revPBE run on chalcopyrite CdSnAs2 (I-42d) finished: elastic constant C44 = 28.62 GPa, Poisson's ratio (Hill average) = 0.294, longitudinal speed of sound in a polycrystal = 3.805 km/s, transverse speed of sound in a polycrystal = 2.057 km/s, elastic Debye temperature = 218.3 K [measured: transverse speed of sound 2.06 km/s, Debye temperature 234 K (chalcopyrite, calorimetric, 0 K value, low-temperature specific heat)]
DFT-PBE run on BAl2AsSb2 (P3m1) finished: shear modulus (Hill average) = 39.62 GPa, Young's modulus (Hill average) = 98.41 GPa, elastic constant C11 = 117.4 GPa, elastic constant C12 = 32.38 GPa, elastic constant C13 = 31.16 GPa, elastic constant C33 = 151.2 GPa
DFT-PBEsol run on half-Heusler ZrCoSb finished: electron effective mass = 1.68 m_e
rev-vdW-DF2 run on In2B2N3As (R3m), at 1 GPa finished: lattice constant a = 2.885 Å, lattice constant c = 40.73 Å, density = 6.250 g/cm³, mean distance to the nearest neighbour = 1.825 Å, mean distance from the In site to its first shell of neighbours = 2.118 Å
DFT-r2SCAN run on Ti2ZrCN2 (I4/mmm), (110) plane strained biaxially by -4.5% finished: density of states within about 0.2 eV of the Fermi level = 0.339 states/eV per atom, energy relative to the unstrained cell = 101.4 meV/atom, mean in-plane stress, positive in tension = -37.24 GPa
r2SCAN+D3(BJ) run on B4N3As (P-6m2) finished: formation energy = 0.18 eV/atom
HSEsol run on double perovskite BYNO finished: calculated smallest direct gap = 4.341 eV [measured: band gap 3.8 eV (powder, diffuse reflectance)]
DFT-PBEsol run on MgZnO2 (P3m1), under uniaxial strain of -2% in the [0001] direction finished: lattice constant a = 3.284 Å, lattice constant c = 15.09 Å, density = 4.300 g/cm³, mean distance to the nearest neighbour = 1.969 Å, shortest distance from O to its first shell of neighbours = 1.959 Å, longest distance from O to its first shell of neighbours = 1.990 Å
DFT-PBE run on MoNbN2 (P-6m2), +0.8% uniaxial strain along [0001] finished: volume = 10.5 Å³/atom
SevenNet-l3i5 (machine-learned potential) run on ScAlN2 (P4/mmm) finished: shear modulus (Hill average) = 139.4 GPa, Young's modulus (Hill average) = 344.9 GPa, elastic constant C11 = 425.3 GPa, elastic constant C12 = 85.47 GPa, elastic constant C13 = 150.5 GPa, elastic constant C33 = 342.6 GPa
DFT-PBE run on K5LiSe3 (P-62m), at 3 GPa finished: change in volume = -16.36 %
DFT-PBEsol run on silicon dioxide (P6322) finished: volume = 15.9 Å³/atom [measured: SiO2 (P3221): volume 12.56 Å³/atom (diffraction)]
DFT-PBE run on GeSi3C4 (P3m1), on the lattice of SnSi3C4 finished: bulk modulus = 140 GPa
LAK run on Pt3Cu (Pmmm), at 2.5 GPa finished: calculated band gap = 0.00 eV
HSE06@PBE run on aluminum nitride (P63/mmc) finished: calculated band gap = 2.93 eV [measured: AlN (phase not stated): band gap 6.2 eV (298 K, second group's measurement, ±0.1 eV, optical absorption)]
rigid-ion Morse (force field) run on SnSi3O8 (C2/m), ordered, space group Cm finished: energy relative to the P2/m order = -0.263 meV/atom
GFN1-xTB (tight binding) run on CSi5 (I-4m2) finished: bulk modulus = 114 GPa
DFT-PBEsol run on Li2PbTiO4 (I-4m2) (remark: doubtful: the gap is so narrow that the bands may be inverted) finished: electron effective mass = 0.79 m_e
DFT-PBEsol run on marcasite-type ruthenium diarsenide (Pnnm) finished: calculated smallest direct gap = 0.796 eV
RPBE run on ZnHfO3 (Cm) finished: electron effective mass = 0.39 m_e
BLYP run on Sn5C3 (P-43m) (remark: without LO-TO splitting) finished: highest zone-center phonon = 426 cm-1
MACE-MPA-0 (machine-learned potential) run on Ca2SbTaO6 (I4/m) finished: volume = 14.0 Å³/atom
DFT-PBE run on NaLi3Ta2Nb2O12 (Cm), (001) plane strained biaxially by +1.5% finished: longest distance from O to its first shell of neighbours = 2.486 Å, strain normal to the (001) plane = -1.075 %
DFT (LDA) run on WMoS2Te2 (P-6m2), (10-10) plane strained biaxially by +1.6% finished: energy relative to the unstrained cell = 3.287 meV/atom, mean in-plane stress, positive in tension = 1.803 GPa
DFT-PBE run on CuAl3 (C2/m) finished: volume = 15.2 Å³/atom
PET-MAD-S 1.6 (machine-learned potential) run on Ge2SSe, freestanding sheet (remark: doubtful: it relaxed to a cell whose proportions differ from the given one's by over 8%) finished: lowest optical phonon at the zone centre (negative if imaginary) = 88.57 cm⁻¹
PET-MAD-S 1.6+D3(BJ) (machine-learned potential) run on InGa2Al3N6 (P3m1), under uniaxial strain of -1% in the [0001] direction finished: volume = 11.4 Å³/atom
DFT-PBEsol run on rhombohedral BiAlO3 (R3c), pressurized to 5 GPa finished: change in volume = -3.291 %
GLLB-SC run on SnHf3O8 (Cmmm) finished: hole mass (harmonic mean over directions) = 2.240 m_e
HSE06@PBE run on WMoO6 (Fm-3m), +2.4% biaxial strain in (001), no Poisson relaxation (remark: doubtful: the smearing may have much effect on the result) finished: calculated smallest direct gap = 1.610 eV
revTPSS run on Nb6WC2P5 (P3m1) finished: density of states within about 0.4 eV of the Fermi level = 0.366 states/eV per atom
DFT-PBE run on GaAlNBi (Pmm2) finished: formation energy = -0.07 eV/atom